Calculated properties

Within r²SCAN+rVV10, monoclinic aluminum niobate (-1.5% biaxial strain parallel to (001)) is found to have a volume of 11.4 Å³/atom.

Within LDA, tantalum disulfide [No. 166] is found to have a volume of 18.5 Å³/atom. In the lab, TaS2 (Fmm2) shows a volume of 35.06 Å³/atom (diffraction).

Within GGA-PBE, TaSi2C3 [No. 156] is found to have a density of states within about 0.4 eV of the Fermi level of 0.262 states/eV per atom.

H-phase AlTi2C was studied in GGA-PBE, where its formation energy equals -0.76 eV/atom.